GFN1-xTB (tight binding) run on HfW4Se10 (P-3m1) (remark: without LO-TO splitting) finished: top zone-centre optical mode = 264 cm-1
r²SCAN run on ScZr2Mg (I-4m2) (remark: without LO-TO splitting) finished: top zone-centre optical mode = 259 cm-1
HSE06 run on ordered Hf0.5Ti1.5N (No. 74) (remark: without LO-TO splitting) finished: top zone-centre optical mode = 652 cm-1
PBEsol run on indium antimonate (InSbO4) (No. 141) (remark: without LO-TO splitting) finished: top zone-centre optical mode = 805 cm-1
HSE06 run on BaHgP2Sr (No. 36) (remark: without LO-TO splitting) finished: top zone-centre optical mode = 255 cm-1
rev-vdW-DF2 run on CdI2-type silicon disulfide (No. 164), +0.5% [11-20] uniaxial strain (remark: without LO-TO splitting) finished: top zone-centre optical mode = 556 cm-1; vs measured: unstrained SiS2 (bulk chain structure of edge-sharing tetrahedra, Ibam): highest zone-centre phonon 630 cm⁻¹ (Raman)
PBEsol run on LaSeO3F (P-1) (remark: without LO-TO splitting) finished: top zone-centre optical mode = 820 cm-1
PBEsol run on Hf2P2SeTe (No. 44) (remark: without LO-TO splitting) finished: top zone-centre optical mode = 335 cm-1
PBEsol run on Ge3SiVW (No. 8) (remark: without LO-TO splitting) finished: top zone-centre optical mode = 345 cm-1
r²SCAN run on PbTa2 (No. 139) (remark: without LO-TO splitting) finished: top zone-centre optical mode = 162 cm-1
PET-MAD-S 1.6 (machine-learned potential) run on AgCdCuS3SeSn (No. 1), +3% (010) biaxial strain (remark: without LO-TO splitting) finished: top zone-centre optical mode = 296 cm-1
EAM (force field) run on AlFe2Zr2 (No. 71) (remark: without LO-TO splitting) finished: top zone-centre optical mode = 356 cm-1